Calculated properties

crystal	method	volume [Å3/atom]	experiment
B1 GaN	BEEF-vdW	10	GaN (P63mc): volume = 11.52 Å³/atom (diffraction)